Computed values

- LaCoAl (P2₁/c, #14): HSE06 computed band gap 0.0 eV
- iron disilicide (Cmce, #64), Br_{Fe} center (site 1 of 2), 12.5% Br doping: AM05 computed HOMO-LUMO gap 0.000 eV
- LaZrGe (I4/mmm), Bi substituting for Ge, 1 in 10: HSE06 (remark: doubtful: it includes the strain energy of another functional's geometry) energy of substitution 0.1 eV
- Ta₃IrRh₂ (P4/mmm, #123), V_{Ta} (q = 0) center (next to 4 Ir, 4 Rh and 4 Ta), 24 atoms per supercell, pure elements as reference: PBEsol formation energy E_f 2.6 eV
- AuAg₂S₂ (I4/mmm, #139), (101) face, 3.6-Å-thick slab: vdW-DF-C09 N(E) within ~0.2 eV of E_F 0.319 states/eV per atom
- LuCu₂Si₂ (I4/mmm, #139), (100) face, 7.7-Å-thick slab: r²SCAN surface energy γ 1.8 J/m2
- vanadium(III) chloride (R3̄, #148), isolated sheet, 1 layer thick: vdW-DF2 work function Φ 6.1 eV
- cesium hexafluoroplatinate(IV) (P3̄m1, #164), (112̄0) face, 12.4-Å-thick slab: HSE03 computed smallest direct gap 4.169 eV
- TiSn₂PtSe₈ (P2/m, #10): BEEF-vdW N(E) within ~0.4 eV of E_F 0.311 states/eV per atom
- Ti₆InBi (Pm3̄, #200), Ti_{In} (q = 0) center, 32 atoms per supercell, pure elements as reference: r²SCAN+SOC formation energy E_f 0.4 eV
- Ta₅Rh (Cmmm, #65): r²SCAN unit cell dimension a 3.274 Å, unit-cell edge length b 13.63 Å, length of lattice vector c 4.615 Å, ρ_calc 16.25 g/cm3, mean NN distance 2.780 Å, shortest interatomic distance 2.760 Å
- TiTaMo₃ (Fmm2, #42), (010) face, 6.8-Å-thick slab: PBEsol computed band gap 0.0 eV
- MgPt3O6 (Cmmm), Sc substituting for Mg, 1 in 4: PET-OMat-S (machine-learned potential) energy of substitution -2.3 eV
- BaLu₂NiO₅ (Immm, #71): PBEsol (remark: doubtful) ΔE_f -2.8 eV per atom
- silver thiophosphate (Pmn2₁, #31), Ge_{Ag} center (site 1 of 2), on 1 of 12 sublattice sites: HSE06 computed largest energy gap near the Fermi level 1.522 eV, computed HOMO-LUMO gap 0.000 eV [measured: undoped Ag3PS4 (Pmn21): optical gap = 2.43 eV (at room temperature, by diffuse reflectance)]
- Zn4SSeTe2 (R3m), Hg substituting for Zn (next to 3 S and 1 Te), 1 in 16: HSE06 (remark: doubtful: it includes the strain energy of another functional's geometry) energy of substitution 0.9 eV
- Sc₁₁Ti₂Cu₁₃O₂₆ (P1, #1), distant dopant pair: HSE06 (remark: doubtful: it includes the strain energy of another functional's geometry) pair interaction energy E_int (negative values indicate attraction) -0.082 eV
- MoIr₂Al (P4/mmm, #123), (110) face, 8.0-Å-thick slab: MS-PBEl N(E) within ~0.2 eV of E_F 0.720 states/eV per atom
- FeCo₂Al₃ (P4/mmm, #123), (101) face, 10.7-Å-thick slab: r²SCAN surface energy γ 2.4 J/m2
- Tm₂Ni₂Al (Immm, #71): SevenNet-l3i5 (machine-learned potential) ΔE_f -0.6 eV per atom
- ScHI2 (Cmcm): rVV10 (remark: doubtful) electron band mass 1.14 m₀
- ScAgTe₂O₈ (Cmmm, #65): HSEsol computed band gap 0.8 eV
- Ti₃Sn (Cmcm, #63), (110) face, 5.0-Å-thick slab: r²SCAN+D3(BJ)+SOC work function Φ 4.5 eV
- Ba₃ScTi₂O₉ (P3̄m1, #164): PBEsol N(E) within ~0.4 eV of E_F 0.552 states/eV per atom, electron spin polarization in an energy window around E_F -14.04 %, shear modulus (VRH average) 91.10 GPa, Young's modulus (Voigt–Reuss–Hill average) 228.6 GPa, single-crystal elastic constant C11 277.9 GPa, single-crystal elastic constant C12 95.56 GPa